compound, system, theory, remark, result, expt.
the gas-phase ligand exchange WO2Cl2 + BH3 → WH(O)2Cl + BH2Cl, -, ωB97M-V//ωB97X-D3(BJ), not checked against measurements, ΔH of reaction at 298 K 23.6 kJ/mol; Gibbs free energy of reaction at 100 °C and 1 bar 14.9 kJ/mol; Gibbs free energy of reaction at 200 °C and 1 bar 12.6 kJ/mol; Gibbs free energy of reaction at 300 °C and 1 bar 10.4 kJ/mol; Gibbs free energy of reaction at 400 °C and 1 bar 8.1 kJ/mol, -
"Cu native-oxide surrogate, Cu₂O(100) with 5.6 bridging OH per square nanometer", "reaction [C5H7O2]* + Hf(NMe2)4 → NMe2* + [C5H7O2]Hf(NMe2)3* (Hf(NMe2)4 = tetrakis(dimethylamido)hafnium) at a full inhibitor layer of acetylacetone (enol) (bound by Hacac + OH* → C5H7O2* + H2O; 2.8 per nm²), 1.43 nm² surface unit cell", r2SCAN+rVV10, "not checked against measurements; a surface atom is drawn up, over an unknown barrier; in the adsorbed product the ligand only bridges to the surface", ΔE_r for forming the adsorbed products from the non-interacting reactants -0.02 eV, -
amorphous SiO₂ with one OH group per six Si atoms (Si₃₆O₇₅H₆ model), "reaction Si-O + H2 → Si-H + H-O of one molecule with one Si-O bond, attack on the Si of an SiO4 unit at one 1.63 Å bond chosen for a low saddle point, leaving O shared by 2 Si with a bridging angle of 138°", transition-state theory on r2SCAN+rVV10, not checked against measurements; the glass is a bond-switching model; may be several orders of magnitude too high; no tunnelling or back reaction, log10 of the rate constant in s⁻¹ from the pre-reaction complex at 25 °C -26.3; common logarithm of the rate per bond in s⁻¹ at sorption equilibrium with 1 bar of gas at 25 °C -28.7, -
"Hf-substituted Al₃Ta(110) (Al-terminated, one Al → Hf, site depth 5.3 Å)", -, rev-vdW-DF2, -, vertical offset of Hf above the highest atoms of the clean substrate -5.27 Å; off-site relaxation distance of hafnium 0.07 Å; d_min(Hf–Al) 2.78 Å; d_min(Hf–Ta) 2.87 Å; AIM atomic charge q_Hf 0.79 e; maximum atomic displacement d_max in the host 0.15 Å, -
C54 TiSi₂, a < b < c axis setting, PBEsol, -, lattice parameter a 4.7604 Å; unit cell dimension b 8.1788 Å; unit-cell edge length c 8.5009 Å, "a = 4.8, b = 8.27, c = 8.55 Å (quoted from Rosenkranz and Frommeyer, on the paper's own axes)"
adsorbed HI + adsorbed O → adsorbed OH + adsorbed I over W(110), -, harmonic transition-state theory on rev-vdW-DF2, this method missed its lab check on barriers, "log10(k_f/s⁻¹) at 200 °C, per site at unit coverages 11.1; log10(k_f/s⁻¹) at 300 °C, per site at unit coverages 11.4; log10(k_f/s⁻¹) at 400 °C, per site at unit coverages 11.6; log10 of the reverse rate constant in s⁻¹ at 300 °C, per site at unit coverages 3.0", -
gas-phase reaction GePh4 → GePh3 + Ph, -, ωB97M(2)//PBE0-D3(BJ), not checked against measurements, bond dissociation enthalpy at 298 K 387.3 kJ/mol, -
Al(C2H5)Cl2 adsorbed on Al/Ir-terminated IrAl(110), -, rev-vdW-DF2, this method missed its lab check on binding energies, "ΔG_ads (harmonic approximation, 200 °C, 10 Pa) -0.66 eV; ΔG_ads (harmonic approximation, 300 °C, 10 Pa) -0.38 eV; ΔG_ads (harmonic approximation, 400 °C, 10 Pa) -0.11 eV", -